Calculated properties

PBEsol run on SnSi5 (P3m1, No. 156) finished: average volume per atom = 22.2 Å^3/atom
GFN1-xTB (tight binding) run on HfSi2N4 (R3m, No. 160), -3% biaxial strain in the (11-20) plane finished: average volume per atom = 9.8 Å^3/atom
MACE-MPA-0 (machine-learned potential) run on V4CN3 (Cmmm, No. 65) finished: average volume per atom = 8.7 Å^3/atom
PBEsol run on AsSb (R3m) finished: average volume per atom = 25.0 Å^3/atom [experimental value: AsSb (R-3m): volume = 25.35 Å³/atom (diffraction)]
PBEsol run on Zr2WTiO8 (Pm, No. 6) finished: average volume per atom = 11.8 Å^3/atom
PBEsol run on Mg3ZnF8 (Imm2, No. 44) finished: average volume per atom = 11.1 Å^3/atom
PBEsol run on Sn2Si3CGe4 (Imm2, No. 44), +1% biaxial strain in the (001) plane finished: average volume per atom = 21.4 Å^3/atom
PBEsol run on ZrTiCu2 (Amm2, No. 38), -1.6% biaxial strain in the (100) plane finished: average volume per atom = 15.3 Å^3/atom
PET-MAD-S 1.6 (machine-learned potential) run on trigonal tellurium (P3221, No. 154), +3.6% uniaxial strain along [0001] finished: average volume per atom = 36.2 Å^3/atom [experimental value: unstrained Te (P3121): volume = 33.94 Å³/atom (diffraction)]
PBEsol run on alpha-sodium manganese(III) oxide finished: average volume per atom = 10.8 Å^3/atom [experimental value: volume = 10.70 Å³/atom (diffraction)]
PBE run on Nb2CN (Imma, No. 74), +0.5% uniaxial strain along [100] finished: average volume per atom = 11.1 Å^3/atom
SevenNet-l3i5 (machine-learned potential) run on MnPtNi6 (P4/mmm, No. 123) finished: average volume per atom = 11.5 Å^3/atom
LDA run on SiGe (Pm, No. 6) finished: average volume per atom = 20.6 Å^3/atom
r2SCAN run on Li2CdPd (Fm-3m, No. 225) finished: average volume per atom = 15.0 Å^3/atom
SevenNet-0 (machine-learned potential) run on La3Ir4Fe4B6 (Fmm2, No. 42) finished: average volume per atom = 13.4 Å^3/atom
AM05 run on kappa-Fe3AlC (Pm-3m) (remark: doubtful) finished: average volume per atom = 10.0 Å^3/atom
PBEsol run on Cs5Cl3Br2 (Cmmm, No. 65), +1% uniaxial strain along [010] finished: average volume per atom = 35.8 Å^3/atom
PBE+U run on Fe4As2O9 (P21/c, No. 14) finished: average volume per atom = 13.4 Å^3/atom
PBEsol run on TiNbO4 (Cmmm, No. 65) finished: average volume per atom = 11.0 Å^3/atom
PBEsol run on ScPb2PS6 (Fm-3m, No. 225) finished: average volume per atom = 20.5 Å^3/atom
PBE run on AuSbTe2 (R3m, No. 160) finished: average volume per atom = 27.8 Å^3/atom
SevenNet-l3i5 (machine-learned potential) run on Ag2AlGaSe4 (I-4, No. 82) finished: average volume per atom = 25.6 Å^3/atom
PBEsol run on Pb3SnRu2O9 (P4/mmm, No. 123) finished: average volume per atom = 12.7 Å^3/atom
PET-OMAD-S (machine-learned potential) run on TiCr3Al2C2 (P3m1, No. 156), -2.4% uniaxial strain along [11-20] finished: average volume per atom = 11.3 Å^3/atom
PBE run on PbTiSb2 (R3m, No. 160), -1.2% uniaxial strain along [0001] finished: average volume per atom = 36.5 Å^3/atom
MACE-MPA-0+D3(BJ) (machine-learned potential) run on CuAuRe2O8 (I-4, No. 82) finished: average volume per atom = 14.3 Å^3/atom
PBEsol run on HoRu2Sn2 (I4/mmm) finished: average volume per atom = 21.1 Å^3/atom
LDA run on chalcopyrite BeSiN2 (I-42d), at 2.5 GPa finished: average volume per atom = 8.1 Å^3/atom [experimental value: BeSiN2 (Pna21) at ambient pressure: volume = 8.36 Å³/atom (diffraction)]
MACE-MPA-0+D3(BJ) (machine-learned potential) run on MgZn2O3 (Cmc21, No. 36), Cmc21 order with 33% unlike pairs finished: average volume per atom = 12.1 Å^3/atom
PBE run on tungsten monocarbide (WC) (Fm-3m, No. 225) finished: average volume per atom = 10.4 Å^3/atom [experimental value: WC (P-6m2): volume = 10.38 Å³/atom (diffraction)]
PBEsol run on indium monoantimonide (InSb) (Immm, No. 71), -1% biaxial strain in the (100) plane finished: average volume per atom = 26.1 Å^3/atom [experimental value: unstrained InSb (F-43m): volume = 34.12 Å³/atom (diffraction)]
PBE+D3(BJ) run on WMoS2Se2 (Cm) finished: average volume per atom = 18.4 Å^3/atom